Compound & Symmetry & Case & Functional & Atomic volume [Å³/atom] & measured \\
\hline
InVO4-I & - & - & r2SCAN meta-GGA & 13.8 & InVO4 (Cmcm): volume = 13.53 Å³/atom (diffraction) \\
AlSb0.491P0.509 & F-43m & random alloy & r2SCAN+rVV10 & 24.3 & - \\
GexAg1−xS (x = 0.875) & Pnma & random solid solution & r2SCAN+rVV10 & 20.6 & - \\
Y4.5In1.5WO12 & R-3 & random solid solution & r2SCAN meta-GGA & 13.3 & - \\
Ti2OF5 & I4/mmm & - & r2SCAN meta-GGA & 14.4 & - \\
Mn4Sb3As & P-6m2 & - & r2SCAN meta-GGA & 20.6 & - \\
Ca2Ga2O5 & Ima2 & - & r2SCAN meta-GGA & 12.1 & - \\
Ag2ZnSiS4 & Pc & - & r2SCAN meta-GGA & 20.9 & - \\
Re2N & P63/mmc & - & r2SCAN meta-GGA & 11.4 & - \\
InxSc1−xTaO4 (x = 0.9) & P2/c & random solid solution & r2SCAN meta-GGA & 12.1 & - \\
Pd5SnSe2 & I4/mmm & - & r2SCAN+rVV10 & 18.0 & - \\
C14H10MnN6Ni & C2/m & - & r2SCAN+rVV10 & 11.6 & volume = 12.48 Å³/atom (153 K, diffraction) \\